First-principles data

Q: What does r2SCAN+rVV10 give for Au2 Bi1 La4 Y1 (space group C2/m, #12)?
A: The ΔE<sub>f</sub> is -0.75 eV/atom.

Task: estimate the r2SCAN+rVV10 result for Al2 C11 O6 Sc2 Si11 (space group P3m1, #156).
Answer: ΔE<sub>f</sub> -1.27 eV/atom

Experimentally, Pt3 Sc1 (Pm-3m) has a formation enthalpy of -380 kJ/mol.
Task: estimate the r2SCAN result for Pt3 Sc1 (space group P6<sub>3</sub>/mmc, #194).
Answer: ΔE<sub>f</sub> -1.08 eV/atom

Task: estimate the HSE06+D3 result for Ba1 Cu1 F1 Mg1 O2 Se1 Sr1 (space group P4/nmm, #129).
Answer: ΔE<sub>f</sub> -2.55 eV/atom